First-principles data

compound, space group, case, experiment, method, computed VBM–CBM gap [eV]
Zr4I4Br3Cl, No. 1, -, -, r2SCAN+D3(BJ)-ATM, 0.41
HfZr4Al, No. 38, -, -, DFT (PBEsol), 0.00
half-Heusler ZrPdGe, F-43m, "(110) surface, 4.3 Å film", -, HISS, 0.89
fergusonite LaNbO4, C2/c, "(110) surface, 14.6 Å film", "bulk LaNbO4 (monoclinic fergusonite, C2/c): band gap = 4.35 eV (powder, UV-vis diffuse reflectance)", HSE06 hybrid DFT, 5.33
ScSeS(010) surface, No. 2, 9.6 Å thin film, -, HISS, 2.89
Ga2S2Se, No. 109, -, -, GW (G0W0@r2SCAN), 3.96
Ba4Ru4As3P, No. 107, -, -, r2SCAN+SOC, 0.00
SrNiSi2, R3m, "(11-20) surface, 9.7 Å film", -, mBEEF, 0.00
Hf4S7Se, No. 8, -, -, rVV10, 0.89
W2Mo, I4/mmm, -, -, r2SCAN+SOC, 0.00
La5Ag4Cu, No. 123, -, -, HISS, 0.00
TaCu, -, "(101) film, about 10 Å thick ({221} on the underlying cubic axes), with Ni for the outermost Cu", -, HSE06 hybrid DFT, 0.00
Zr4NiCu(100) surface, No. 97, 6.5 Å thin film, -, DFT-LDA, 0.00
MgZnGa, No. 187, -, -, HSE06 hybrid DFT, 0.00
Hf2MnB2(101) surface, No. 127, 7.3 Å thin film, -, DFT (PBEsol), 0.00
Ga3Al2NP4, -, "slab model of the (010) surface, ca. 8 Å thick, in the ordered crystal's own setting, outermost P sites occupied by Sb", -, HSEsol, 1.55